Simulation summary

Crystal  Symmetry  System  Functional  Calculated band gap [eV]  experiment
TiSi3O8  C2/m, no. 12  -  DFT (PBE)  1.77  -
ordered GaP0.25As0.75  P3m1, no. 156  pressurized to 6 GPa  HSE06@PBE  1.55  GaP0.25As0.75 (alloy, F-43m): band gap = 1.72 eV (film, photoluminescence)
tausonite (strontium titanium trioxide)  -  -  GW (G0W0@PBE)  3.31  band gap = 3.2 eV (bulk)
A15 vanadium-gallium  -  -  RPBE  0.00  band gap = 0 eV (a metal, no gap)